* wurtzite gallium(III) nitride, (0001) biaxial strain, ε = +1.5%: GGA-PBEsol (remark: without LO-TO splitting) top optical phonon 668 cm-1; vs expt.: unstrained GaN (P63mc): highest zone-centre phonon 692 cm⁻¹ (300 K, inelastic x-ray scattering)
* Ca1 O4 Zn3 [No. 215]: GGA-PBEsol (remark: without LO-TO splitting) top optical phonon 512 cm-1
* perovskite potassium magnesium hydride: GGA-PBE (remark: without LO-TO splitting) top optical phonon 1161 cm-1
* Ga1 In1 N4 Sb2 [No. 82]: PET-OMAD-S (machine-learned potential) (remark: without LO-TO splitting) top optical phonon 536 cm-1
* Al1 C2 Mo1 [No. 187]: PET-OMat-S (machine-learned potential) (remark: without LO-TO splitting) top optical phonon 666 cm-1
* FeSi-type ruthenium monosilicide: GGA-PBEsol (remark: without LO-TO splitting) top optical phonon 447 cm-1
* C1 Hf2 Ru1 [No. 194]: GGA-PBEsol (remark: without LO-TO splitting) top optical phonon 545 cm-1
* Al2 Li1 Rh1 [No. 225]: PET-OMAD-S (machine-learned potential) (remark: without LO-TO splitting) top optical phonon 446 cm-1
* D022 titanium trialuminide: EAM (force field) (remark: doubtful: it relaxed to a cell whose proportions differ from the given one's by over 8%; without LO-TO splitting) top optical phonon 386 cm-1
* rock salt calcium monoselenide [No. 225], pressurized to 1 GPa: PET-OMAD-S (machine-learned potential) (remark: without LO-TO splitting) top optical phonon 187 cm-1; vs expt.: CaSe (Fm-3m) at ambient pressure: highest zone-centre phonon 168 cm⁻¹ (single crystal, infrared reflection)
* Ba1 Bi1 Li1 [No. 194]: GGA-PBEsol (remark: without LO-TO splitting) top optical phonon 319 cm-1
* L12 ZnPt3 [No. 221]: GGA-PBEsol (remark: without LO-TO splitting) top optical phonon 199 cm-1
* Mo1 N1 Ti1 [No. 156]: PET-OMat-S (machine-learned potential) (remark: without LO-TO splitting) top optical phonon 577 cm-1
* KInSe2 [I4/mcm]: GGA-PBEsol (remark: without LO-TO splitting) top optical phonon 229 cm-1
* Ge1 Hf3 [No. 223]: PET-OMAD-S (machine-learned potential) (remark: without LO-TO splitting) top optical phonon 201 cm-1
* Be (beryllium) [No. 194]: GGA-PBEsol (remark: without LO-TO splitting) top optical phonon 705 cm-1